Calculated properties

MACE-MPA-0 (machine-learned potential) gives Zr5NbB4C in C2/m a volume of 15 Å³/atom. hybrid DFT (HSE06) predicts that AcTlSe2 in R-3m has a volume of 35 Å³/atom. DFT (r2SCAN) gives SrSO2 in Aea2 a volume of 16 Å³/atom. DFT (r2SCAN) predicts that Sc4GaN5 in Immm has a volume of 11 Å³/atom. r2SCAN+rVV10 gives Co4In3Sn4Pb in Amm2 a volume of 18 Å³/atom. DFT (r2SCAN) gives Rb2O4ICl in C2/m a volume of 21 Å³/atom. DFT (PBEsol) gives SrIn8 in I4/mmm a volume of 27 Å³/atom. PET-OMat-S+D3(BJ) (machine-learned potential) predicts that Sr2ZnAsBi in Cmc21 has a volume of 30 Å³/atom. PET-OMat-S (machine-learned potential) predicts that Fe5Sn in P-3m1 has a volume of 13 Å³/atom. hybrid DFT (HSE06) gives Sr2YO3 in C2/m a volume of 16 Å³/atom. DFT (r2SCAN) gives Ru2Co3Ni2 in R3m a volume of 12 Å³/atom. SevenNet-l3i5 (machine-learned potential) predicts that Ca3Zn2As4 in C2/m has a volume of 23 Å³/atom. DFT (PBEsol) predicts that Be2SnSiSb3As in P1 has a volume of 24 Å³/atom. EAM (force field) gives Ti3W3Al2 in R32 a volume of 17 Å³/atom. DFT (PBEsol) gives K2MnI6 in Fm-3m a volume of 37 Å³/atom. DFT-LDA gives AlGaTe5 in I-4 a volume of 29 Å³/atom. PET-MAD-S 1.6 (machine-learned potential) gives Y2PtTe in R-3m a volume of 27 Å³/atom. DFT (r2SCAN) predicts that V2NiRh in Cmcm has a volume of 13 Å³/atom. DFT (PBEsol) predicts that SrPbBaBN3 in I4/mmm has a volume of 18 Å³/atom. DFT (PBEsol) predicts that ZrGa2 in Cmmm has a volume of 17 Å³/atom. Measurements on it find a volume of 17.69 Å³/atom (diffraction). hybrid DFT (HSE06) predicts that Nb2V3W3 in Cmmm has a volume of 15 Å³/atom. DFT (r2SCAN) gives Hf4SbAsP2 in P-6m2 a volume of 20 Å³/atom. vdW-DF3-opt2 predicts that Bi2Te2Se in C2/m has a volume of 33 Å³/atom. hybrid DFT (HSE06) gives BiBO3 in P21/c a volume of 13 Å³/atom. In the lab, it shows a volume of 13.07 Å³/atom (diffraction).